Simulation summary

r2SCAN meta-GGA run on YSc4N5 (space group I4/m) finished: volume = 12.1 Å³ per atom
HSE06 hybrid DFT run on tetragonal lead tantalum oxide (Pb2TaO4) (space group I4/mmm, No. 139) finished: volume = 15.2 Å³ per atom
r2SCAN meta-GGA run on rhombohedral zirconium gallium boride (Zr2GaB) (space group R-3m, No. 166) finished: volume = 17.7 Å³ per atom
DFT (PBEsol) run on Pt3Mn4 (space group R3), at 15 GPa (remark: not the ground state; doubtful: the cells may be in different spin or electronic states, so their differences needn't come from the stated change) finished: volume = 12.0 Å³ per atom
DFT (PBEsol) run on monoclinic TiNiAl6 intermetallic (space group C2/m, No. 12), at 10 GPa finished: volume = 13.7 Å³ per atom
MACE-MPA-0 (machine-learned potential) run on trigonal CoAg4Cu3 intermetallic (space group P3m1, No. 156) finished: volume = 15.1 Å³ per atom
r2SCAN meta-GGA run on monoclinic Mg4CdHgSn2Se8 (space group Pm, No. 6) finished: volume = 28.1 Å³ per atom
DFT-LDA run on Mn3Si (space group Fm-3m), +0.5% uniaxial strain along [111] finished: volume = 10.4 Å³ per atom [experimental value: unstrained Mn3Si (Fm-3m): volume = 11.71 Å³/atom (diffraction)]